{"formula": "CaNiS2", "sg": "#63", "xc": "PBEsol", "V/N [Å³ per atom]": 19.1}
{"formula": "SrTe", "sg": "#216", "xc": "PBEsol", "calculated lowest direct band-gap energy E_dir [eV]": 2.874, "observed": "SrTe (Fm-3m): smallest direct gap 3.6 eV (optical spectroscopy)"}
{"formula": "rock-salt MgSe", "xc": "PET-OMAD-S (machine-learned potential)", "G_VRH [GPa]": 42.32, "Hill-averaged Young's modulus [GPa]": 103.8, "relative energy vs. the sphalerite-type polymorph [meV per atom]": -52.69, "polycrystalline Poisson's ratio ν (Hill average)": 0.226, "polycrystalline longitudinal sound velocity [km/s]": 5.307, "polycrystalline transverse sound velocity [km/s]": 3.157}
{"formula": "Ca2CdZnO4", "sg": "#121", "xc": "LDA", "m_h* (harmonic average over directions) [m_0]": 2.273}
{"formula": "SnGeSSe", "sg": "R3m", "case": "+3% biaxial strain in the (0001) plane", "xc": "PBEsol on HSE06 bands + spin-orbit coupling", "remark": "doubtful", "mean mobility of electrons over crystal directions at 300 K [cm2/V·s]": 234.9, "electron mobility μ_n (avg. in strained plane, T = 300 K) [cm2/V·s]": 209.9, "electron drift mobility at 300 K, perpendicular to the strain plane [cm2/V·s]": 284.9, "300 K hole mobility μ_p, avg. over crystal directions [cm2/V·s]": 309.3, "mean μ_p within the strained plane at T = 300 K [cm2/V·s]": 258.9, "out-of-plane hole mobility at 300 K (normal to the strain plane) [cm2/V·s]": 410.0}
{"formula": "K3Au3P2", "sg": "#166", "xc": "PBEsol", "elastic stiffness c33 [GPa]": 59.50, "elastic stiffness c44 [GPa]": 10.67, "polycrystalline Poisson's ratio ν (Hill average)": 0.339, "polycrystalline longitudinal sound velocity [km/s]": 2.560, "polycrystalline transverse sound velocity [km/s]": 1.265, "Debye characteristic temperature from elastic data [K]": 142.8}
{"formula": "RhCu5", "sg": "Cmmm", "xc": "HSE12s", "calculated band-gap energy [eV]": 0.00}
{"formula": "ScLiO2", "sg": "#166", "xc": "PBEsol+U", "V/N [Å³ per atom]": 12.4}